Calculated properties

According to r²SCAN, NaHSe (P21/m) (+0.75% shear strain between [001] and [010]) has an electron effective mass of 0.30 m_e.
At the B3LYP level, MgAuCl3 (R-3) shows a calculated smallest direct gap of 4.044 eV.
At the PBEsol level, Li2CdSiS2Se2 (Fmm2) (remark: without LO-TO splitting) shows a highest zone-center phonon of 489 cm-1.
At the mBJ level, C8H10N2O6 (P1) (+2.4% [100] uniaxial strain) shows a calculated band gap of 4.01 eV.
According to HSE06, ordered Sn0.3Ge0.4Si0.3 (Imm2) ((001) biaxial strain, ε = +0.75%) has a calculated band gap of 0.65 eV.
According to MACE-MPA-0 (machine-learned potential), ReTaW5 (Fmm2) (remark: without LO-TO splitting) has a highest zone-center phonon of 194 cm-1.
According to r2SCAN0, β-BiNbO4 has a calculated smallest direct gap of 4.792 eV. When it is measured, the band gap is 3.36 eV (powder, diffuse reflectance).
At the r²SCAN level, Au3Co3Fe (Cm) (-1.5% [100] uniaxial strain) shows a density of states within about 0.2 eV of the Fermi level of 0.536 states/eV per atom, a spin polarisation near the Fermi level of -51.94 %, a largest spin moment on one atom of 3.149 μB, an energy relative to the unstrained cell of 0.559 meV/atom and a uniaxial stress, positive in tension of -0.950 GPa.
According to rev-vdW-DF2, VHf2SSe5 (Cm) has a volume of 22.6 Å³/atom.
According to PBEsol, Co4P6N12S (I-43m) (remark: not the ground state) has a volume of 11.7 Å³/atom.
At the rSCAN level, CdO8SnZn5 (Immm) shows a volume of 11.2 Å³/atom.
According to HSE12, vacancy-ordered double perovskite Br6PdRb2 has a calculated smallest direct gap of 1.586 eV.
According to r²SCAN, CoNi3Sn6Y (Cm) ((001) biaxial strain, ε = -2%) has a longest distance from Y to its first shell of neighbours of 3.746 Å and a strain normal to the (001) plane of 3.205 %.
At the HSE06 level, ordered Hf0.5Zr0.5TiAs (Cmcm) shows a calculated band gap of 0.00 eV.
According to r²SCAN, YInF6 (R-3) has a formation energy of -3.61 eV/atom.
According to r²SCAN, Bi3In3SSe7 (R3m) ((11-20) biaxial strain, ε = +2.25%) has a density of states within about 0.4 eV of the Fermi level of 0.241 states/eV per atom.
At the LDA level, Cd2HgTe3 (Imm2) (remark: doubtful: it includes the strain energy of another functional's geometry) shows a formation energy of -0.29 eV/atom.
According to PBEsol, CoFe3Ni8 (Cmmm) ((001) biaxial strain, ε = +1%) has a volume of 10.7 Å³/atom.
According to r²SCAN, Ir2PbGa2 (P63/mmc) has a density of 13.03 g/cm³, a mean distance to the nearest neighbour of 2.574 Å, a lattice constant a of 3.981 Å, a lattice constant c of 13.57 Å and a mean distance from the Ir site to its 8 nearest neighbours of 2.717 Å.
At the HSE06 level, GaInLa3Pt3Sn (Pm) ((100) biaxial strain, ε = -3%) shows a volume of 22.4 Å³/atom.
According to DD-r2SCANH, Ca2F2Te (P-3m1) (-1.5% biaxial strain parallel to (11-20), zero out-of-plane strain) has a calculated band gap of 3.27 eV.
At the PBEsol level, In4AlN3As2 (Cm) (-2% uniaxial strain along [010]) shows a density of states within about 0.2 eV of the Fermi level of 0.107 states/eV per atom, an energy relative to the unstrained cell of 2.016 meV/atom and a uniaxial stress, positive in tension of -1.747 GPa.
According to B3LYP, ordered K1.5Na0.5AuAs (Pm) (at a pressure of 8 GPa) has a calculated band gap of 1.56 eV.
According to r²SCAN, Al2As2InSb (Cm) (in the InAl2P2Sb lattice) (remark: doubtful) has an electron effective mass of 0.33 m_e.
According to PET-OMAD-S+D3(BJ) (machine-learned potential), AlPGeS (P3m1) has an elastic constant C44 of 24.91 GPa and a Poisson's ratio (Hill average) of 0.225.
At the TASK level, CoGeMo2 (F-43m) shows a magnetic moment of 0.43 μB/atom.
According to MACE-MPA-0 (machine-learned potential), BiS3Sc4 (Pmmm) has a volume of 20.2 Å³/atom.
At the PBEsol level, S4Se2Sn2Ti (C2/m) shows a density of states within about 0.2 eV of the Fermi level of 0.200 states/eV per atom.
At the WC level, Au2CuGa (P4/mmm) (on the lattice of Pt2CuGa) shows a density of states within about 0.2 eV of the Fermi level of 0.280 states/eV per atom and a mean Fermi velocity of 11.08 10⁵ m/s.
According to BLYP, Zr3Ti3GaBi2 (P-62m) has a calculated band gap of 0.00 eV.
According to HSE06, CaK2Se4Ti (P2/m) has a calculated smallest direct gap of 0.971 eV.
At the rVV10 level, C2F3N (P2_1/c) (at a pressure of 1.5 GPa) (remark: doubtful: the cell isn't fully relaxed) shows a hole mass (harmonic mean over directions) of 4.858 m_e.